First-principles data

Crystal & Symmetry & Case & Method & Remark & Result & expt. \\
\hline
RuCoPtSi6 (ruthenium cobalt platinum silicide) & #63 & - & DFT (PBEsol) & - & density of electronic states g(E) within roughly 0.4 eV on either side of the Fermi level 0.371 states/eV per atom & - \\
intermetallic La2Ni8GaCu & #187 & - & DFT-LDA & doubtful & density of electronic states g(E) within roughly 0.4 eV on either side of the Fermi level 0.755 states/eV per atom & - \\
Nb3AsP2 & Cm & - & AM05 & - & density of electronic states g(E) within roughly 0.4 eV on either side of the Fermi level 0.284 states/eV per atom & - \\
TiV3Co4Si4 & Pm & -0.8% uniaxial strain along [100] & DFT (PBEsol) & - & density of electronic states g(E) within roughly 0.4 eV on either side of the Fermi level 0.766 states/eV per atom; E(ε) − E(0) 0.655 meV atom⁻¹; σ (uniaxial, tension positive) -2.062 GPa & - \\
Cu2NiO3 (copper nickel oxide) & #131 & +2.4% uniaxial strain along [110], other dimensions held & AM05 & - & density of electronic states g(E) within roughly 0.4 eV on either side of the Fermi level 0.637 states/eV per atom & - \\
CoNi3Si8 (cobalt nickel silicide) & #74 & - & rev-vdW-DF2 & doubtful & density of electronic states g(E) within roughly 0.4 eV on either side of the Fermi level 0.176 states/eV per atom & - \\
Zr5NbC3N3 & #156 & - & DFT (r2SCAN) & - & density of electronic states g(E) within roughly 0.4 eV on either side of the Fermi level 0.264 states/eV per atom & - \\
Sn6C5Ge & #156 & - & r²SCAN+rVV10 & - & density of electronic states g(E) within roughly 0.4 eV on either side of the Fermi level 0.157 states/eV per atom & - \\
Ti3Nb3Al2C4 (titanium niobium aluminum carbide) & #164 & +3% biaxial strain in the (10-10) plane & optB86b-vdW & - & density of electronic states g(E) within roughly 0.4 eV on either side of the Fermi level 0.343 states/eV per atom & - \\
HfTi4Se10 (hafnium titanium selenide) & #164 & - & LDA (VWN) & - & density of electronic states g(E) within roughly 0.4 eV on either side of the Fermi level 0.316 states/eV per atom & - \\
In6Sb5N & #157 & - & r²SCAN+rVV10 & - & density of electronic states g(E) within roughly 0.4 eV on either side of the Fermi level 0.075 states/eV per atom & - \\
spinel GeFe2O4 & - & at 12 GPa & revPBE & - & density of electronic states g(E) within roughly 0.4 eV on either side of the Fermi level 0.448 states/eV per atom; electron spin polarization in an energy window around EF -99.45 %; highest spin magnetic moment among all atomic sites 3.569 Bohr magnetons & GeFe2O4 (Fd-3m): ordered moment 3 μB (for Fe, give or take 0.1, in a non-coplanar order with six propagation vectors, by neutron diffraction, on a single crystal) \\
RuCo2NiSi8 (ruthenium cobalt nickel silicide) & #160 & - & LAK & - & density of electronic states g(E) within roughly 0.4 eV on either side of the Fermi level 0.296 states/eV per atom & - \\
intermetallic Pb11Bi & #25 & - & DFT-LDA & doubtful & density of electronic states g(E) within roughly 0.4 eV on either side of the Fermi level 0.467 states/eV per atom & - \\
AlB7Sb8 & P-6m2 & - & vdW-DF-cx & doubtful & density of electronic states g(E) within roughly 0.4 eV on either side of the Fermi level 0.101 states/eV per atom & - \\
AuBi & P4/mmm & - & r²SCAN+rVV10 & - & density of electronic states g(E) within roughly 0.4 eV on either side of the Fermi level 0.410 states/eV per atom; largest normal-mode wavenumber at the simulation cell's Brillouin-zone center 85.34 1/cm & - \\